Calculated properties

r²SCAN+rVV10, corrected for spin-orbit coupling run on ZrIr (Pm-3m) finished: formation energy = -0.8 eV/atom
optB88-vdW run on mohite (dicopper tin trisulfide) (remark: without LO-TO splitting) finished: maximum zone-center phonon frequency (no LO-TO splitting) = 329 1/cm
DFT-PBEsol run on ZnEu₂BaO₅ (Pnma) finished: a = 12.417 Å, lattice parameter b = 5.732 Å, cell parameter along the c axis = 7.151 Å [experimental value: a = 7.179, b = 12.536, c = 5.791 Å (orthorhombic green phase (BaY2CuO5 type), (Pbnm setting, x-ray powder Rietveld refinement, on the paper's own axes)]
r²SCAN+D3 run on beta-GeS2 (P21/c) finished: a = 6.724 Å, lattice parameter b = 16.124 Å, cell parameter along the c axis = 11.455 Å, β = 90.81 degrees [experimental value: a = 6.695, b = 16.037, c = 11.423 Å (monoclinic layered, single crystal, 300 K, single-crystal X-ray diffraction, on the paper's own axes)]